First-principles data

ScFePd2 (space group I4/mmm); PBE; volume per atom 16.0 Å³ per atom
ScTi2BeC4 (space group Immm); r2SCAN; volume per atom 9.7 Å³ per atom
CaMg2Sb2 (space group P-3m1); r2SCAN; volume per atom 28.5 Å³ per atom [measured: volume = 28.51 Å³/atom (diffraction)]
LuPaRh2 (space group Amm2); r2SCAN; volume per atom 20.1 Å³ per atom
NaFe2Zn2As3 (space group P2/c); r2SCAN; volume per atom 19.0 Å³ per atom
Rb3SbTe4 (space group I-43m); r2SCAN+rVV10; volume per atom 41.2 Å³ per atom
Zr2AlSi2 (space group Immm); r2SCAN; volume per atom 17.2 Å³ per atom
TaOF3 (space group Cmcm); r2SCAN+rVV10; volume per atom 12.8 Å³ per atom